Computed values

formula  symmetry  system  method  remark  result  expt.
Sr<sub>2</sub>CaI<sub>6</sub>  #189  -  GGA-PBEsol  -  m<sub>e</sub>* 0.43 m0  -
ordered Sn<sub>0.5</sub>Ge<sub>0.25</sub>Si<sub>0.25</sub>  #8  -  WC  -  V/N 22.0 Å³ per atom  -
ordered Ga<sub>0.625</sub>Al<sub>0.375</sub>Sb<sub>0.5</sub>As<sub>0.5</sub>  #38  -  PET-OMat-S (machine-learned potential)  -  softest optical mode frequency at q = 0 (negative if unstable) 50.28 cm-1  -
Sc<sub>2</sub>BiSb<sub>5</sub>S<sub>12</sub>  #1  -  DFT-LDA  -  ΔE<sub>mix</sub> vs. R-3 ScBi<sub>3</sub>S<sub>6</sub> and R-3 ScSb<sub>3</sub>S<sub>6</sub> 1.221 meV per atom  -
Sb<sub>3</sub>GaSe<sub>3</sub>STe<sub>2</sub>  #8  -  rVV10  -  calculated band gap 0.48 eV  -
K2NaRhF6  Fm-3m  -  GGA-PBEsol  -  softest optical mode frequency at q = 0 (negative if unstable) -59.95 cm-1  -
Cu<sub>2</sub>CdSnSSe<sub>3</sub>  #8  uniaxially strained by +2% along [010]  r²SCAN  without LO-TO splitting  highest Γ-point phonon frequency 310 cm-1  -
ordered Cs<sub>0.25</sub>Rb<sub>0.75</sub>AsH  #1  -  GGA-PBEsol  doubtful: it relaxed to a cell whose proportions differ from the given one's by over 8%  bulk modulus B<sub>0</sub> 13 GPa  -
YInS<sub>2</sub>  #160  -  TASK  -  m<sub>e</sub>* 0.59 m0  -
Nb2Mn3Ge  R-3m  -  r2SCAN+rVV10  -  formation energy per atom -0.23 eV atom⁻¹  -
ordered MgZn<sub>0.5</sub>Cd<sub>0.5</sub>HfO<sub>4</sub>  #44  -  HSE  without LO-TO splitting  highest Γ-point phonon frequency 701 cm-1  -
SiC  #156  (11-20) plane strained biaxially by +3%  WC  -  V/N 11.1 Å³ per atom  unstrained SiC (R3m): volume 10.33 Å³/atom (diffraction)